Calculated properties

When RuTlO3 (space group R-3) is calculated with HSE06 hybrid DFT, the volume is 20 Å^3/atom.
We ran r2SCAN meta-GGA on Zr3Y4O12 (space group P-1) and found that its volume is 13 Å^3/atom.
We ran r2SCAN meta-GGA on PtIr2O6 (space group Pmn21) and found that its volume is 11 Å^3/atom.
We ran r²SCAN+rVV10 on InGaSb4 (space group C2/m) and found that its volume is 31 Å^3/atom.
When Bi2Be3P4 (space group P2_12_12) is calculated with r²SCAN+rVV10, the volume is 20 Å^3/atom.
When Pd3TiSi3 (space group Cmc2_1) is calculated with r2SCAN meta-GGA, the volume is 14 Å^3/atom.
In experiments on CrAs (Pnma), the volume is 15.57 Å³/atom (diffraction). When CrAs (chromium arsenide) (space group P4/nmm) is calculated with r2SCAN meta-GGA, the volume is 17 Å^3/atom.
When Pa2CrSi2 (space group Amm2) is calculated with r2SCAN meta-GGA, the volume is 19 Å^3/atom.
We ran r²SCAN+rVV10 on VRu2O7 (space group P4_2/mmc) and found that its volume is 12 Å^3/atom.
When Zn3Pt3Rh2 (space group P2/m) is calculated with r2SCAN meta-GGA, the volume is 14 Å^3/atom.
We ran r²SCAN+rVV10 on BiAuO5S (space group P-1) and found that its volume is 16 Å^3/atom.
We ran r2SCAN meta-GGA on WTi3N6 (space group Pm) and found that its volume is 10 Å^3/atom.
We ran r2SCAN meta-GGA on Pd12Co3Ti4Sc (space group R3m) and found that its volume is 14 Å^3/atom.
When CrSiTeO7 (space group P-1) is calculated with r²SCAN+rVV10, the volume is 11 Å^3/atom.
When La6Mg5Ti5O24 (space group P-1) is calculated with r2SCAN meta-GGA, the volume is 12 Å^3/atom.
When Ba2CuTe3 (space group Cmcm) (no spin) is calculated with r2SCAN meta-GGA, the volume is 39 Å^3/atom.
When Ca2Au2O3 (space group P4/mmm) is calculated with r2SCAN meta-GGA, the volume is 15 Å^3/atom.
We ran HSEsol on Pb2SbBr (space group R-3m) and found that its volume is 32 Å^3/atom.
Experimentally, Mo2Y2O7 (Fd-3m) has a volume of 12.17 Å³/atom (diffraction). When pyrochlore Mo2Y2O7 is calculated with r2SCAN meta-GGA, the volume is 12 Å^3/atom.
When CuZn3O3 (space group Cmc21) is calculated with r2SCAN meta-GGA, the volume is 12 Å^3/atom.
When WVN3 (space group R-3) is calculated with r²SCAN+rVV10, the volume is 10 Å^3/atom.
When ScGaN2 (space group Pmc21) is calculated with r2SCAN meta-GGA, the volume is 13 Å^3/atom.
When MoLiAsS (space group R3m) is calculated with r²SCAN+rVV10, the volume is 16 Å^3/atom.
When WSc3N5 (space group C2/c) is calculated with r2SCAN meta-GGA, the volume is 12 Å^3/atom.